First-principles data

- tetragonal SiC₃ (P-4m2, tetragonal): PBE cell volume per atom 8.1 Å³ per atom
- tetragonal ScAlN₂ (P4/mmm, tetragonal): PET-MAD-S 1.6 (machine-learned potential) cell volume per atom 10.0 Å³ per atom
- trigonal SnO₂ (P3₁21, trigonal): MACE-MPA-0 (machine-learned potential) cell volume per atom 19.4 Å³ per atom; vs experiment: SnO2 (P42/mnm): volume 11.92 Å³/atom (diffraction)
- tetragonal TiWCu₂ (P4mm, tetragonal): vdW-DF-cx cell volume per atom 13.8 Å³ per atom